DFT results

When the (112̄0) face of trigonal ordered K₀.₅Li₀.₅NbSe₂ (P3̄m1, #164) (5.3 Å thick film) is calculated with DFT (PBEsol), the theoretical energy gap is 0.0 eV.

We ran HSE06@PBE on a slab cut parallel to the (010) plane of InAl₂P₃ (~12 Å thick ({110} of the parent cubic lattice), outermost P replaced by Sb) and found that its EA is 3.9 eV.

When a two-dimensional crystal of PbSnO₂ is calculated with DFT (PBE), the lattice parameter along the a axis is 3.941 angstrom, the avg. NN distance rNN is 2.291 angstrom, the thickness d from the bottommost to the topmost atom is 2.388 angstrom and the mean nearest-neighbour (NN) distance of lead for a coordination number of 4 is 2.331 angstrom.

When a Ga atom occupying a Si lattice site (site 1 of 2) in tetragonal ordered Hf₀.₅Zr₀.₅SiO₄ (I4̄, #82) (substitution level 1/4) is calculated with DFT (PBE) (remark: doubtful), the net spin magnetisation per cell is 0.999 μB.

We ran DFT (PBE) on NaSbSSe (R3m) and found that its lowest q = 0 optical phonon frequency ν_opt (minus sign if imaginary) is 62.14 cm^-1.

We ran DFT (PBEsol) on the (110) face of tetragonal Fe₃Co₂Ni (P4/mmm, #123) (6.1 Å thick film) and found that its theoretical energy gap is 0.0 eV.

We ran PBEsol+D3(BJ) on CuZn (R-3m) and found that its N(E) within ~0.4 eV of EF is 0.271 states/eV per atom.

When a neutral Si vacancy in SiO2 (I-4) (36-atom cell) is calculated with HSE06@PBE, the theoretical maximum gap around the Fermi energy is 6.130 eV and the theoretical ε(lowest unoccupied) − ε(highest occupied) is 6.130 eV. In the lab, undoped SiO2 (phase not stated) shows a band gap of 9.0 eV (indirect).

When a two-dimensional crystal of trigonal ordered In₀.₅Ga₀.₅S (P3̄m1, #164) (1-layer-thick film) is calculated with PBE+D3, the theoretical energy gap is 2.0 eV.

We ran DFT (PBEsol) on a P atom occupying a C lattice site in alpha-Nb₂C (Pnma, #62) (substitution level 1/8) and found that its N(E) within ~0.4 eV of EF is 0.461 states/eV per atom.

We ran DFT (PBEsol) on the (101̄0) face of trigonal Zr₂TiN₃ (P3̄m1, #164) (5.5 Å thick film) and found that its theoretical energy gap is 0.0 eV.

We ran DFT (PBEsol) on a two-dimensional crystal of MgSn₂Ge₃O₆ (remark: doubtful) and found that its ionisation energy is 5.3 eV.

When ferroelectric LiTaO3 (R3c) is calculated with HSE06@PBE, the theoretical energy gap is 5.6 eV. Experimentally, it has a band gap of 4.53 eV (powder, diffuse reflectance).

We ran DFT (PBEsol) on a slab cut parallel to the (101) plane of Al₂Cu (~8 Å thick, outermost Cu replaced by Zn) and found that its theoretical energy gap is 0.0 eV.

When a Ga atom occupying a Si lattice site (site 1 of 7) in monoclinic Ge₅Si₇ (Cm, #8) (Ga doping level: 7.14%) is calculated with DFT (PBEsol), the lattice parameter along the a axis is 20.41 angstrom, the b lattice parameter is 3.912 angstrom, the c is 6.798 angstrom, the avg. dopant–NN distance (4 neighbors) is 2.425 angstrom and the relative change in mean atomic volume is 0.554 %.

We ran HSE03 on a Zn atom occupying an Al lattice site in monoclinic ScInAlN₃ (Cc, #9) (substitution level 1/6) and found that its theoretical maximum gap around the Fermi energy is 2.292 eV, its theoretical ε(lowest unoccupied) − ε(highest occupied) is 0.575 eV, its net spin magnetisation per cell is 1 μB and its highest spin magnetic moment among all atomic sites is 0.394 μB.

We ran DFT (PBEsol) on the (11-20) surface of CdAs2O6 (P-31m) (9.8 Å film) and found that its surface formation energy is 1.1 J/m^2.

When the (112̄0) face of rhombohedral Al₄C₃ (5.0 Å thick film) is calculated with PBE+D3(BJ) (remark: doubtful: it includes the strain energy of another functional's geometry), the surface formation energy is 2.4 J/m^2.

We ran DFT (PBE) on a neutral N-site vacancy (site 1 of 2) in trigonal Ta₂N (P3̄1m, #162) (27-site supercell) and found that its N(E) within ~0.4 eV of EF is 0.479 states/eV per atom.

We ran SevenNet-l3i5 (machine-learned potential) on the (112̄0) face of hcp Fe (6.1 Å thick film) and found that its surface formation energy is 2.3 J/m^2. As measured, Fe (δ, Im-3m) has a mean surface energy of 1.91 J/m² (at melting point, in argon, zero creep).

We ran r2SCAN meta-GGA on Ti4PdPt3Sn3Si (R3m) and found that its volume is 19 Å³ per atom.

We ran DFT (PBEsol) on a two-dimensional crystal of NbSnS₄ (remark: doubtful: the cell and its end members may not have kept one structure) and found that its alloy formation energy referenced to the corresponding SnS₂ and NbS₂ sheets is 77.97 meV per atom.

We ran RPBE+D3+SOC on a slab cut parallel to the (0001) plane of Ag (~10 Å thick, outermost Ag replaced by Al) and found that its N(E) within ~0.2 eV of EF is 0.356 states/eV per atom.

We ran rigid-ion Morse (force field) on the (110) face of rock-salt NiO (8.6 Å thick film) and found that its surface formation energy is 2.1 J/m^2.

We ran DFT (PBEsol) on the (100) surface of anhydrite (CaSO4) (Cmcm) (7.0 Å film) and found that its surface formation energy is 0.3 J/m^2.

When trigonal Ga₃AlIn₂N₆ (P31m, #157) is calculated with SevenNet-l3i5 (machine-learned potential), the B0 is 156 GPa.

We ran DFT-LDA on the (010) surface of TaWMo2 (Cmm2) (4.6 Å film) (remark: doubtful: it includes the strain energy of another functional's geometry) and found that its surface formation energy is 3.3 J/m^2.

When trigonal HfNbAlC (P3̄m1, #164) is calculated with PET-OMAD-S (machine-learned potential), the volume is 15 Å³ per atom.

We ran PET-OMAD-S (machine-learned potential) on tetragonal ordered Hf₀.₇₅Zr₀.₂₅SiSe₀.₅S₀.₅ (I4mm, #107) and found that its B0 is 125 GPa.

We ran DFT-LDA on neutral Si on the N site (site 8 of 8) in monoclinic ordered Ge₁.₅Si₁.₅N₄ (Pm, #6) (28-site supercell) and found that its average outward relaxation of the first-neighbor shell around the defect is 0.173 angstrom and its maximum host-atom displacement is 0.373 angstrom.

We ran r2SCAN meta-GGA on the (110) face of tetragonal Ta₂V₃CN₄ (I4/mmm, #139) (4.2 Å thick film) (remark: doubtful: it includes the strain energy of another functional's geometry) and found that its surface formation energy is 1.2 J/m^2.

When CoAgAl (P3m1) is calculated with DFT (PBE), the longitudinal sound speed in the polycrystalline material is 4.728 km s⁻¹, the transverse acoustic velocity vT in polycrystalline form is 2.268 km s⁻¹ and the Debye temperature from elastic constants is 311.2 K.